## scheelite-type BaMoO4 (I41/a)
r2SCAN meta-GGA results
remark: of the electrons alone, at long wavelengths
refraction index: 1.84
birefringence Δn: 0.00683

## Cu2MgSiS4 (Pmn21)
optB86b-vdW results
theoretical electronic band gap: 1.72 eV
experiment: band gap 3.2 eV (orthorhombic)

## wolframite indium tantalate (P2/c)
BLYP results
second-order elastic constant C33: 272 GPa
second-order elastic constant C44: 72.6 GPa
second-order elastic constant C66: 54.6 GPa

## C15 ZrCr2 (Fd-3m)
DFT (PBEsol) results
volume per atom: 14.6 Å3/atom
experiment: volume 15.65 Å³/atom (diffraction)

## OsO2 (P42/mnm)
PET-OMATPES (a learned potential that was trained on r²SCAN), at its own relaxed structure and not DFT's results
volume per atom: 10.7 Å3/atom
experiment: volume 10.75 Å³/atom (diffraction)

## tetragonal FeGe2 (iron digermanide) (I4/mcm)
BEEF-vdW results
remark: in its own antiferromagnetic order
net magnetic moment μ: 0.00 μ_B/atom

## 1T-zirconium disulfide (P-3m1)
r2SCAN meta-GGA results
remark: the highest of several in any direction
wavenumber of the LO mode at the zone centre: 347 cm⁻¹

## SbSBr (Pnma)
vdW-DF2 results
ΔHf: -0.49 eV atom⁻¹

## orthorhombic CaPtO3 (Cmcm)
r²SCAN+D4 results
theoretical electronic band gap: 1.68 eV

## monoclinic SrGa2O4 (strontium gallate) (P21/c)
PBE+D3 results
high-frequency dielectric constant ε∞: 3.42

## alpha-TiPd
LAK results
ΔHf: -0.41 eV atom⁻¹

## cubic hafnium(IV) nitride (I-43d)
r²SCANh results
unit-cell parameter a: 6.700 Å
experiment: a = 6.701 Å (powder X-ray diffraction)